First-principles data

HSEsol run on rhombohedral ordered CdSe0.5Te0.5 in R3m, +1.2% biaxial strain in the (0001) plane finished: calculated band gap = 0.9 eV
DFT (PBE) run on orthorhombic ordered MnP0.5As0.5 in Pmc21, +0.75% biaxial strain in the (001) plane finished: cell parameter a = 3.329 angstrom, b lattice parameter = 6.005 angstrom, unit-cell edge length c = 5.302 angstrom, density = 6.760 g/cm³, mean NN distance = 2.306 angstrom, minimum first-shell distance around As = 2.356 angstrom
DFT (PBEsol) run on tetragonal tungsten disilicide in I4/mmm finished: density = 9.905 g/cm³, mean NN distance = 2.600 angstrom, cell parameter a = 3.206 angstrom, unit-cell edge length c = 7.829 angstrom, shortest distance between tungsten and a neighbouring atom = 2.612 angstrom; vs measured: density 9870 kg/m³ (C11b), a = 3.21, c = 7.829 Å (tetragonal)
SevenNet-0 (machine-learned potential) run on tetragonal Pb3SnTe4 in P4/mmm finished: bulk modulus B0 = 38 GPa
DFT (PBEsol) run on tetragonal Sr3CuFe2O6 in P4/mmm, +1.6% biaxial strain in the (001) plane finished: magnetic moment = 0.5 μB per atom
DFT-LDA run on tetragonal PbGeO2 in P4/nmm finished: directionally averaged hole effective mass (harmonic mean) = 1.792 m0
DFT (PBE) run on tetragonal ordered Hf0.5Zr0.5O2 in P-4m2, -2% uniaxial strain along [100] finished: calculated band gap = 4.2 eV
PBE+D3(BJ) run on trigonal ordered SnS1.25Se0.75 in P3m1, +2.4% biaxial strain in the (0001) plane, other dimensions held finished: mean NN distance = 2.654 angstrom, minimum first-shell distance around Se = 2.720 angstrom, largest Se–ligand distance in the first coordination shell = 2.726 angstrom
r2SCAN+rVV10 run on orthorhombic titanium monosilicide (TiSi) in Cmmm, -3% uniaxial strain along [001], other dimensions held finished: DOS near EF (about ±0.2 eV) = 0.505 states/eV per atom, energy relative to the unstrained structure = 12.16 meV per atom, σ_uniaxial (tensile > 0) = -9.123 GPa
DFT (PBE) run on ordered W0.5Mo0.5S1.75Se0.25, 2D form, +2% biaxial strain in its plane finished: directionally averaged hole effective mass (harmonic mean) = 2.048 m0, energy relative to the unstrained structure = 11.12 meV per atom, mean normal membrane stress (tension positive) = 3.053 N/m
DFT (PBEsol) run on trigonal ordered Cs0.5Na0.5I in P-3m1 finished: calculated band gap = 3.3 eV
r2SCAN meta-GGA run on orthorhombic FeNb2VO8 in Imm2 finished: magnetic moment = 0.2 μB per atom
r2SCAN+D4 run on Ga2AlP3 in P3m1 finished: V/N = 20 A^3/atom
DFT (PBEsol) run on TiHfSi2 in Pmmm (remark: doubtful) finished: unit-cell edge length c = 4.305 angstrom
DFT (PBE) run on rhombohedral strontium titanate (SrTiO3) in R3m, on the lattice of BaTiO3 finished: calculated band gap = 2.7 eV; vs measured: unstrained SrTiO3 (Pm-3m): band gap 3.24 eV (powder, diffuse reflectance)
WC run on TiSSe, 2D form finished: calculated direct gap Eg,dir = 0.785 eV